Calculated properties

We ran PET-OMat-S (machine-learned potential) on Sn_Ga (site 2 of 2) in Sc₃In₃Ga₂N₈ in P2/m (on 1 of 4 sublattice sites) and found that its substitution energy E_sub is 0.97 eV.
When LaAuCu₂ in R3m is calculated with optPBE-vdW, the average DOS within approximately ±0.2 eV of the Fermi level is 0.628 states/eV per atom and the avg. Fermi velocity vF is 4.338 10⁵ m/s.
When a sheet of InGaSeTe in P3m1 (2 layers) is calculated with PBEsol+D3, the calculated lowest direct band-gap energy E_dir is 0.274 eV.
When BeGeN₂ in Pna2₁ is calculated with hybrid DFT (HSE06), the calculated band gap Eg is 5.09 eV. As measured, BeGeN2 (Pmc21) has a band gap of 4.9 eV (powder, diffuse reflectance).
We ran WC on Pt_Al in B2 nickel monoaluminide (on 1 of 16 sublattice sites) and found that its average DOS within approximately ±0.4 eV of the Fermi level is 0.444 states/eV per atom.
When V_Fe⁰ (site 1 of 3) in Sr₄RuFe₃O₁₂ in P4/mmm (40 atoms per supercell) is calculated with DFT (r2SCAN) (remark: doubtful), the average DOS within approximately ±0.4 eV of the Fermi level is 0.213 states/eV per atom and the total spin moment ms of the cell is 23.87 μB.
When Sb_Ge in Ta₂V₂GeSi in P4mm (on 1 of 4 sublattice sites) is calculated with hybrid DFT (HSE06) (remark: doubtful: it includes the strain energy of another functional's geometry), the substitution energy E_sub is 1.71 eV.
We ran hybrid DFT (HSE06) on a neutral Ca-on-Mg antisite in Ca5Mg in P-62m (36-atom cell, Ca-rich) (remark: doubtful: it includes the strain energy of another functional's geometry) and found that its energy of formation is 0.30 eV.
We ran WC on Y3AgZn2 in P4/mmm and found that its average DOS within approximately ±0.2 eV of the Fermi level is 0.958 states/eV per atom.
We ran DD-r2SCANH on Sr substituting for K (site 2 of 2) in CsK2InCl6 in R3 (1 in 6) and found that its calculated HOMO-LUMO energy gap ΔEHL is 3.593 eV, its total spin moment ms of the cell is 1 μB and its largest atomic spin magnetic moment is 0.498 μB.
We ran r2SCAN+rVV10 on the (112̄0) surface of V₃CoNi₂Si₃ in P3m1 (film 7.4 angstroms in thickness) and found that its average DOS within approximately ±0.2 eV of the Fermi level is 0.699 states/eV per atom.
We ran DFT (r2SCAN) on Pb substituting for Ge in Ti2TaGe in P4/mmm (1 in 8) and found that its average DOS within approximately ±0.4 eV of the Fermi level is 0.773 states/eV per atom.